compound  space group  system  functional  remark  result  observed
ScMn6Sn6  P6/mmm  spin-unpolarized  DFT (PBE)  -  calculated band gap 0.0 eV  -
WSTe  R3m  R3m order with 55% unlike pairs  r²SCAN+rVV10  doubtful: it includes the strain energy of another functional's geometry  energy relative to the R3m order with 40% unlike pairs -25.11 meV/atom  -
PtWSe4  P3m1  -  rev-vdW-DF2  doubtful  density of states within about 0.2 eV of the Fermi level 0.196 states/eV per atom  -
ordered In0.8Al0.2P0.4Sb0.6  Imm2  -  PBE0  -  calculated band gap 1.2 eV  -
RuCo3NiSi10  Cm  at 4 GPa  MACE-MPA-0 (machine-learned potential)  -  volume 13 Å³ per atom  -
layered hexagonal AlN  P63/mmc  +2.4% uniaxial strain along [0001]  MACE-MPA-0+D3(BJ) (machine-learned potential)  -  volume 10 Å³ per atom  unstrained AlN (P63mc): volume = 10.43 Å³/atom (diffraction)
ordered InP0.5As0.25Sb0.25  Pmm2  -  GFN1-xTB (tight binding)  without LO-TO splitting  highest zone-center phonon 332 cm⁻¹  -
BiSbSe3  -  freestanding sheet  r2SCAN meta-GGA  -  calculated smallest direct gap 1.272 eV  -
monoclinic Na2CO3  -  -  HSE06@PBE  -  calculated smallest direct gap 6.043 eV  -
In2PN  R3m  -  PET-OMAD-S (machine-learned potential)  -  formation energy 0.1 eV per atom  -
WReSe4  P-6m2  -  DFT (PBE)  -  density of states within about 0.2 eV of the Fermi level 0.548 states/eV per atom; spin polarisation near the Fermi level 20.78 %; largest spin moment on one atom 0.438 μB  -
HfWO5  Pmc21  in the unit cell of TiWO5  DFT (PBEsol)  doubtful  electron effective mass 3.55 electron masses  -